Calculated properties

According to GW (G0W0 from PBE), tetragonal MgO2Zn (space group P4/mmm, No. 123) (+3% biaxial strain in the (001) plane, other dimensions held) has a calculated energy gap of 2.6 eV. Measurements on Mg0.5Zn0.5O (alloy) find a band gap of 4.5 eV (film, metastable solid solution).
At the MACE-MPA-0 (machine-learned potential) level, K2NiF4-type distrontium ruthenate (-1.5% biaxial strain in the (001) plane) shows a strain energy Es of 4.046 meV per atom and a half-trace of the in-plane stress tensor (compression negative) of -3.272 GPa.
According to PBE+SOC, TiSiO4 (space group F-43m) (at 5 GPa) (remark: doubtful) has a hole effective mass (harmonic mean over directions) of 1.719 m₀.
According to PET-OMat-S (machine-learned potential), hexagonal gallium nitride (space group P-6m2, No. 187) has a cell volume per atom of 10 Å3/atom. In experiments on GaN (P63mc), the volume is 11.52 Å³/atom (diffraction).
According to LDA, rhombohedral AlLa2O6Sc (space group R-3, No. 148) has a calculated smallest direct gap of 4.423 eV.
According to HSE06@PBE, monoclinic Al4As2PSb (space group Pm, No. 6) (-2.25% biaxial strain in the (010) plane, other dimensions held) has a calculated energy gap of 1.5 eV.
At the SevenNet-0 (machine-learned potential) level, InAlO3 (space group R3c) (+1% uniaxial strain along [1-100]) shows a strain energy Es of 0.784 meV per atom and an applied uniaxial stress (σ > 0 for tension) of 2.364 GPa.
At the PBE level, rhombohedral Al3GaO6 (space group R32, No. 155) (remark: doubtful: it includes the strain energy of another functional's geometry) shows a ΔHf of -2.6 eV/atom.
According to PBEsol, zinc-blende silicon carbide (-2% biaxial strain in the (111) plane) has a lattice parameter a of 4.308 Å, a volumetric mass density of 3.333 g/cc, a mean nearest-neighbour distance of 1.860 Å, a minimum distance from C to its nearest neighbors of 1.860 Å, a longest center-to-vertex distance in the C coordination polyhedron of 1.882 Å and a lattice strain perpendicular to the (111) planes of 0.447 %. Experimentally, unstrained SiC (3C cubic zincblende, F-43m) has a = 4.359 Å (powder diffraction reference card). Experimentally, unstrained SiC (β, F-43m) has a density of 3.2 g/cm³ (powder).
According to PW91, monoclinic AlGaTe3 (space group C2/m, No. 12) has a calculated energy gap of 0.0 eV.
At the PBEsol level, monoclinic GeMg2N4Sn (space group Pc, No. 7) (+1% uniaxial strain along [001]) shows a lattice parameter a of 5.341 Å, a unit cell dimension b of 5.695 Å, a lattice parameter c of 8.668 Å, a volumetric mass density of 4.771 g/cc, a mean nearest-neighbour distance of 1.945 Å and a minimum distance from Mg to its nearest neighbors of 2.063 Å.
According to GW (G0W0 from PBE), zinc-blende aluminum antimonide (-3% biaxial strain in the (001) plane) has a calculated energy gap of 1.4 eV. In the lab, unstrained AlSb (zincblende, F-43m) shows a band gap of 1.6 eV (0 K).